Relaxed structures from a DFT study of Mg on Ti's site in TiO2 (P42/mnm)

They can include metastable forms and reference structures, such as a clean host or a free molecule. Learned potentials proposed many of the starting structures, and made any amorphous part.

A periodic cell (MgO52Ti25), relaxed in r2SCAN with forces of up to 0.18 eV/Å left:
78
Lattice="9.1927 0 -2.9531 0 4.5963 -8.8593 4.5963 9.1927 0" pbc="T T T"
Ti 6.634 6.926 -10.445
O 10.135 8.305 -10.354
Ti 11.521 11.563 -10.402
O 8.266 10.027 -10.306
O 10.066 12.878 -10.331
O 8.346 6.197 -9.774
O 8.016 7.424 -9.001
Ti 4.535 4.615 -8.871
O 1.424 6.016 -8.851
O 5.91 6.011 -8.868
O 3.223 7.788 -8.865
Ti 9.335 9.29 -8.874
O 5.933 10.646 -8.853
O 10.613 10.607 -8.868
O 7.754 12.387 -8.854
O 12.374 12.478 -8.889
Ti 4.502 9.199 -8.839
Ti 9.266 4.568 -8.735
O 8.244 10.005 -7.451
O 5.495 3.691 -7.413
O 3.689 5.474 -7.375
Ti 2.279 6.81 -7.386
O 5.553 8.309 -7.431
O 10.112 8.293 -7.388
O 3.697 10.105 -7.374
O 12.905 10.111 -7.429
Ti 11.546 11.526 -7.389
Ti 6.77 11.563 -7.375
O 0.86 3.746 -7.298
O 8.274 5.467 -7.298
Ti 6.801 6.796 -7.318
Ti 9.147 9.184 -5.976
O 10.569 10.605 -5.96
O 3.207 3.168 -5.92
O 7.792 3.197 -5.919
Ti 4.612 4.463 -5.91
O 1.474 5.982 -5.86
O 5.981 5.961 -5.905
O 10.604 5.995 -5.907
O 3.229 7.799 -5.915
O 7.777 7.764 -5.935
Ti 4.624 9.197 -5.902
O 5.999 10.594 -5.898
Ti 9.229 4.676 -5.845
Ti 6.973 2.215 -4.498
O 5.517 8.284 -4.461
O 10.074 8.283 -4.472
O 12.895 10.108 -4.505
Ti 2.356 2.246 -4.392
O 0.917 3.709 -4.402
O 5.469 3.67 -4.424
O 10.085 3.682 -4.405
O 3.711 5.497 -4.445
O 8.294 5.49 -4.414
Ti 6.896 6.901 -4.401
Ti 11.461 6.91 -4.415
Ti 2.367 6.951 -4.447
O 8.292 10.076 -4.439
O 6.021 1.313 -2.982
O 1.404 1.414 -2.971
O 7.742 3.185 -2.974
Ti 4.551 4.647 -3.003
O 6.008 5.961 -2.979
O 10.577 6.006 -2.952
O 7.834 7.738 -2.973
O 3.211 7.803 -2.956
O 12.351 7.823 -2.954
Ti 9.17 9.103 -2.971
O 3.205 3.197 -2.947
Ti 9.144 4.534 -2.909
Ti 4.602 9.181 -2.937
O 5.569 8.248 -1.634
O 3.686 0.88 -1.515
Ti 2.259 2.297 -1.452
O 5.496 3.759 -1.456
O 3.683 5.509 -1.485
Ti 6.838 6.877 -1.443
Mg 4.699 9.114 -0.096

A periodic cell (MgO52Ti25), relaxed in r2SCAN with forces of up to 0.18 eV/Å left:
78
Lattice="9.1927 0 -2.9531 0 4.5963 -8.8593 4.5963 9.1927 0" pbc="T T T"
O 10.052 7.633 -10.892
Ti 6.945 6.909 -10.365
O 8.396 9.969 -10.348
Ti 11.525 11.454 -10.344
O 10.098 12.885 -10.331
O 8.216 5.525 -10.23
Ti 4.697 4.575 -8.853
Ti 9.191 4.657 -8.92
O 3.297 7.776 -8.858
O 10.591 10.528 -8.867
O 6.026 10.607 -8.861
O 7.841 12.347 -8.863
O 12.39 12.363 -8.862
O 5.957 6.021 -8.84
O 10.641 6.006 -8.843
O 7.794 7.819 -8.845
Ti 4.674 9.164 -8.84
O 1.174 6.4 -8.709
Ti 9.035 9.323 -8.675
O 0.942 3.74 -7.35
O 5.513 3.682 -7.38
O 3.691 5.427 -7.395
O 8.294 5.505 -7.405
Ti 6.911 6.87 -7.386
O 5.519 8.303 -7.353
O 10.058 8.306 -7.386
O 3.728 10.094 -7.379
O 12.915 10.106 -7.368
Ti 11.508 11.464 -7.402
Ti 6.83 11.63 -7.401
Ti 2.555 6.867 -7.274
Ti 11.43 6.873 -7.309
O 8.249 10.111 -7.301
Ti 9.182 4.531 -5.971
O 3.215 3.193 -5.884
O 7.765 3.202 -5.929
O 5.995 5.991 -5.911
O 10.567 6.009 -5.911
O 7.806 7.777 -5.895
O 3.186 7.867 -5.876
Ti 4.621 9.245 -5.873
O 5.995 10.612 -5.898
O 10.56 10.58 -5.925
Ti 4.627 4.537 -5.842
Ti 9.257 9.147 -5.805
Ti 2.279 2.275 -4.453
O 10.118 3.726 -4.52
O 8.277 5.472 -4.459
Ti 6.871 6.944 -4.458
O 12.849 10.12 -4.512
Ti 6.906 2.228 -4.437
O 0.905 3.688 -4.441
O 5.486 3.694 -4.424
O 3.717 5.518 -4.43
Ti 11.552 6.879 -4.375
O 5.512 8.297 -4.428
O 10.097 8.281 -4.39
O 8.288 10.077 -4.409
Ti 9.137 4.647 -3.058
O 3.229 3.218 -2.957
O 7.726 3.199 -3.003
O 7.837 7.755 -2.962
Mg 9.108 0.034 -2.935
O 1.431 1.422 -2.926
O 5.976 1.391 -2.937
Ti 4.652 4.665 -2.939
O 10.601 5.906 -2.936
O 6.024 5.99 -2.945
O 12.344 7.745 -2.94
O 3.207 7.786 -2.935
Ti 4.605 9.209 -2.88
Ti 9.152 9.214 -2.898
Ti 2.379 2.422 -1.54
O 5.516 3.72 -1.476
O 3.712 5.496 -1.471
Ti 6.856 6.987 -1.475
O 5.574 8.324 -1.497
O 3.637 0.874 -1.434

A periodic cell (MgO128Ti63), relaxed in r2SCAN:
192
Lattice="-9.1927 -9.1927 0 9.1927 -9.1927 0 0 -9.1927 11.8124" pbc="T T T"
O 1.426 -16.956 0.011
Ti -0.058 -13.838 -0.001
O 1.373 -12.399 0.002
O -6.033 -10.563 0.008
O -1.391 -10.615 0.009
O 7.743 -10.567 0.008
Ti -0.013 -9.197 0.021
O -3.207 -7.794 0.006
O 1.387 -7.793 0.001
O -1.402 -5.991 0.002
O 3.185 -5.986 0.005
Ti -4.594 -4.607 0.01
O 1.365 -3.155 0.006
Ti -2.58 -16.058 1.373
O 0.929 -14.688 1.447
Ti 2.301 -11.492 1.443
Ti 6.91 -11.444 1.443
Ti 2.303 -16.133 1.459
O -3.728 -14.635 1.49
O -0.933 -12.965 1.507
O -5.539 -12.861 1.477
O 3.695 -12.883 1.474
Ti -2.303 -11.518 1.479
Ti -6.999 -11.395 1.484
O -3.693 -10.103 1.471
O 0.903 -10.099 1.478
O 5.458 -10.102 1.479
O -5.478 -8.298 1.481
O -0.91 -8.301 1.479
O 3.681 -8.293 1.455
Ti -2.298 -6.892 1.484
Ti 2.276 -6.89 1.475
O -3.687 -5.491 1.48
O 0.894 -5.48 1.472
O -0.905 -3.681 1.481
O -8.351 -10.031 1.568
O -0.855 -16.787 2.047
O -1.182 -15.567 2.817
Ti 0.138 -13.761 2.933
Ti -4.683 -13.732 2.94
O -3.234 -12.375 2.947
O 1.402 -12.405 2.946
O 3.176 -10.601 2.947
O 7.77 -10.507 2.938
O -3.195 -7.796 2.949
O 1.386 -7.792 2.948
O -1.395 -5.992 2.949
Ti -0.006 -4.58 2.949
O -3.282 -16.972 2.954
O 1.478 -17.008 2.997
O 3.215 -15.171 2.959
Ti 4.615 -13.771 2.959
O -7.806 -12.374 2.965
O 6 -12.377 2.965
O -6.003 -10.582 2.965
O -1.386 -10.623 2.951
Ti -4.582 -9.214 2.954
Ti -0.008 -9.203 2.968
Ti 4.553 -9.206 2.951
O 3.192 -5.991 2.953
Ti 0.069 -18.404 3.072
O 3.729 -17.487 4.435
Ti 2.363 -16.072 4.422
O -3.653 -14.683 4.391
O 0.912 -14.706 4.434
O 5.5 -14.686 4.428
O -0.953 -13.006 4.362
O -5.505 -12.892 4.449
O 3.691 -12.884 4.428
O 8.293 -12.868 4.421
Ti -6.874 -11.516 4.439
Ti -2.297 -11.521 4.429
Ti 6.888 -11.472 4.413
O -3.687 -10.108 4.43
O 0.907 -10.098 4.416
O 5.483 -10.084 4.43
O -0.909 -8.303 4.419
O 3.663 -8.313 4.439
Ti -2.296 -6.887 4.417
Ti 2.278 -6.901 4.44
O 0.895 -5.486 4.427
O 0.903 -19.273 4.471
O -0.933 -17.508 4.529
Ti -2.41 -16.193 4.512
Ti 2.304 -11.486 4.454
O 1.393 -21.574 5.906
O -1.394 -19.789 5.922
O -3.233 -17.006 5.934
O 1.409 -16.994 5.912
O -5.979 -15.196 5.893
O -1.426 -15.219 5.895
O 3.212 -15.188 5.926
Ti -4.56 -13.833 5.915
Ti -0.035 -13.83 5.888
Ti 4.594 -13.773 5.916
Ti 9.187 -13.782 5.9
O -3.2 -12.409 5.899
O 1.37 -12.405 5.883
O 5.992 -12.378 5.895
O -5.994 -10.592 5.905
O -1.384 -10.629 5.885
O 3.19 -10.615 5.905
Ti -4.587 -9.199 5.907
Ti 0 -9.205 5.917
Ti 4.548 -9.234 5.914
O -3.201 -7.796 5.894
O 1.39 -7.787 5.904
O -1.4 -5.99 5.894
Ti -0.013 -18.358 5.973
Ti 6.887 -16.105 7.349
O -0.913 -8.298 7.345
O -0.904 -22.084 7.382
Ti -2.301 -20.68 7.372
Ti 2.317 -20.677 7.376
O -3.702 -19.288 7.377
O 0.903 -19.294 7.417
O -5.506 -17.495 7.382
O -0.906 -17.48 7.417
O 3.69 -17.5 7.378
Ti -6.891 -16.076 7.403
Ti -2.279 -16.069 7.444
Ti 2.283 -16.098 7.375
O -8.294 -14.681 7.371
O -3.69 -14.698 7.388
O 0.877 -14.712 7.37
O 5.503 -14.688 7.371
O -5.49 -12.896 7.365
O -0.909 -12.911 7.374
O 3.692 -12.899 7.372
Ti -2.304 -11.506 7.394
Ti 2.275 -11.541 7.398
O -3.696 -10.099 7.378
O 0.905 -10.107 7.35
O 1.395 -21.602 8.85
O -7.793 -16.977 8.842
O 5.974 -16.983 8.834
O 7.783 -15.178 8.83
O 1.403 -12.428 8.844
O -1.408 -10.594 8.842
O 3.214 -10.617 8.829
Ti -0.007 -22.986 8.851
O -3.199 -21.589 8.86
O -1.404 -19.786 8.866
O 3.189 -19.796 8.865
Ti -4.618 -18.406 8.859
Ti 0.008 -18.404 8.899
Ti 4.587 -18.387 8.854
O -3.203 -16.992 8.864
O 1.392 -16.99 8.871
O -5.993 -15.179 8.855
O -1.401 -15.192 8.874
O 3.191 -15.192 8.858
Ti -4.611 -13.777 8.87
Ti 0.006 -13.784 8.853
Ti 4.628 -13.832 8.868
O -3.205 -12.396 8.855
Ti -0.005 -9.196 8.858
O 0.942 -10.137 10.186
O 0.877 -23.896 10.335
O -0.907 -22.09 10.332
O 3.687 -22.086 10.339
Ti -2.302 -20.694 10.331
Ti 2.258 -20.733 10.318
O -3.702 -19.293 10.342
O 0.897 -19.298 10.348
O 5.473 -19.297 10.323
O -5.501 -17.498 10.329
O 3.689 -17.489 10.339
O 8.286 -17.458 10.253
Ti 2.291 -16.078 10.332
Ti 6.98 -16.142 10.273
O -3.695 -14.689 10.332
O 0.894 -14.681 10.341
O 5.465 -14.69 10.348
O -0.9 -12.882 10.326
O 3.683 -12.879 10.314
Ti 2.259 -11.441 10.338
O -0.91 -17.494 10.351
Ti -6.921 -16.104 10.363
Ti -2.321 -16.1 10.359
Ti -2.292 -11.468 10.359
Mg 0.082 -9.254 11.72
O -1.46 -24.388 11.802
O -3.212 -21.585 11.811
O 3.181 -19.803 11.799
Ti -4.598 -18.395 11.808
Ti 4.541 -18.437 11.798
O 6.013 -17.065 11.783
O -5.972 -15.19 11.808
Ti -0.016 -13.78 11.809
Ti 4.52 -13.721 11.76
O -3.201 -12.393 11.809

A periodic cell (MgO52Ti25), relaxed in HSE06 with forces of up to 0.13 eV/Å left:
78
Lattice="9.1927 0 -2.9531 0 4.5963 -8.8593 4.5963 9.1927 0" pbc="T T T"
Ti 6.622 6.926 -10.444
O 10.127 8.308 -10.357
Ti 11.525 11.569 -10.415
O 8.282 10.021 -10.312
O 10.064 12.884 -10.335
O 8.313 6.196 -9.752
O 7.996 7.39 -9.007
Ti 4.533 4.622 -8.873
O 1.443 6.038 -8.853
O 5.898 6.014 -8.856
O 3.219 7.79 -8.868
Ti 9.354 9.311 -8.878
O 10.616 10.609 -8.864
O 5.949 10.653 -8.853
O 7.743 12.385 -8.857
O 12.369 12.468 -8.887
O 10.665 5.994 -8.819
Ti 4.495 9.198 -8.839
Ti 9.271 4.559 -8.711
O 5.484 3.697 -7.408
O 3.685 5.467 -7.379
Ti 2.288 6.81 -7.385
O 5.539 8.316 -7.431
O 10.107 8.297 -7.39
O 8.273 9.999 -7.442
O 3.707 10.099 -7.382
O 12.915 10.107 -7.434
Ti 11.553 11.533 -7.382
Ti 6.76 11.575 -7.374
O 0.862 3.744 -7.279
O 8.276 5.458 -7.285
Ti 6.783 6.791 -7.306
Ti 9.149 9.177 -5.985
O 10.585 10.609 -5.962
O 3.199 3.162 -5.917
O 7.782 3.186 -5.917
Ti 4.604 4.448 -5.909
O 5.982 5.971 -5.908
O 10.606 6.003 -5.904
O 3.224 7.799 -5.911
O 7.772 7.761 -5.933
Ti 4.626 9.204 -5.899
O 6.011 10.6 -5.904
Ti 9.229 4.695 -5.838
Ti 6.985 2.202 -4.504
Ti 2.367 6.957 -4.456
O 5.514 8.293 -4.467
O 10.074 8.286 -4.463
O 12.897 10.104 -4.522
Ti 2.37 2.228 -4.383
O 0.91 3.718 -4.403
O 5.454 3.689 -4.43
O 10.081 3.686 -4.407
O 3.712 5.495 -4.438
O 8.303 5.486 -4.412
Ti 6.903 6.911 -4.402
Ti 11.451 6.901 -4.409
O 8.298 10.07 -4.442
O 6.024 1.321 -2.981
O 1.414 1.415 -2.969
O 3.202 3.193 -2.957
O 7.741 3.173 -2.983
Ti 4.549 4.659 -3.01
O 6.021 5.971 -2.983
O 10.589 6.012 -2.952
O 7.827 7.741 -2.98
O 3.202 7.796 -2.961
Ti 9.172 9.099 -2.969
Ti 9.133 4.515 -2.902
O 12.344 7.809 -2.95
Ti 4.6 9.17 -2.942
O 5.566 8.243 -1.649
O 3.691 0.874 -1.515
Ti 2.258 2.307 -1.455
O 5.494 3.76 -1.458
O 3.692 5.507 -1.487
Ti 6.832 6.878 -1.44
Mg 4.713 9.113 -0.094

A periodic cell (MgO52Ti25), relaxed in DD-RSH-CAM with forces of up to 0.13 eV/Å left:
78
Lattice="9.1927 0 -2.9531 0 4.5963 -8.8593 4.5963 9.1927 0" pbc="T T T"
Ti 6.62 6.932 -10.441
O 10.119 8.313 -10.35
Ti 11.525 11.568 -10.413
O 8.29 10.02 -10.307
O 10.064 12.891 -10.337
O 8.295 6.197 -9.743
O 7.979 7.386 -9.001
Ti 4.536 4.618 -8.872
O 1.452 6.044 -8.853
O 5.896 6.018 -8.856
O 3.217 7.793 -8.868
Ti 9.367 9.323 -8.876
O 10.627 10.617 -8.864
O 5.956 10.652 -8.856
O 7.742 12.382 -8.86
O 12.372 12.464 -8.882
O 10.663 6 -8.824
Ti 4.504 9.199 -8.837
Ti 9.273 4.566 -8.713
O 5.481 3.702 -7.403
O 3.687 5.463 -7.38
Ti 2.293 6.819 -7.39
O 5.535 8.31 -7.426
O 10.108 8.298 -7.395
O 8.285 10 -7.444
O 3.713 10.096 -7.38
O 12.919 10.105 -7.433
Ti 11.548 11.536 -7.378
Ti 6.757 11.579 -7.376
O 0.857 3.75 -7.276
O 8.28 5.456 -7.283
Ti 6.784 6.787 -7.307
Ti 9.152 9.173 -5.988
O 10.589 10.608 -5.958
O 3.197 3.164 -5.919
O 7.781 3.183 -5.917
Ti 4.598 4.457 -5.906
O 5.988 5.974 -5.906
O 10.605 6.008 -5.9
O 3.22 7.794 -5.908
O 7.767 7.753 -5.932
Ti 4.625 9.201 -5.898
O 6.012 10.602 -5.907
Ti 9.229 4.691 -5.835
Ti 6.992 2.194 -4.503
Ti 2.361 6.949 -4.452
O 5.511 8.293 -4.467
O 10.069 8.291 -4.463
O 12.899 10.1 -4.528
Ti 2.369 2.226 -4.392
O 0.904 3.726 -4.402
O 5.449 3.691 -4.434
O 10.078 3.691 -4.405
O 3.711 5.49 -4.436
O 8.306 5.482 -4.41
Ti 6.901 6.906 -4.399
Ti 11.457 6.904 -4.408
O 8.301 10.064 -4.446
O 6.019 1.334 -2.979
O 1.422 1.42 -2.972
O 3.197 3.187 -2.961
O 7.733 3.17 -2.978
Ti 4.553 4.65 -3.01
O 6.018 5.97 -2.982
O 10.595 6.014 -2.951
O 7.824 7.741 -2.982
O 3.198 7.791 -2.964
O 12.34 7.799 -2.95
Ti 9.171 9.1 -2.968
Ti 9.133 4.517 -2.904
Ti 4.599 9.17 -2.944
O 5.564 8.24 -1.657
O 3.699 0.873 -1.513
Ti 2.258 2.305 -1.455
O 5.484 3.758 -1.46
O 3.694 5.499 -1.486
Ti 6.831 6.884 -1.449
Mg 4.728 9.102 -0.109
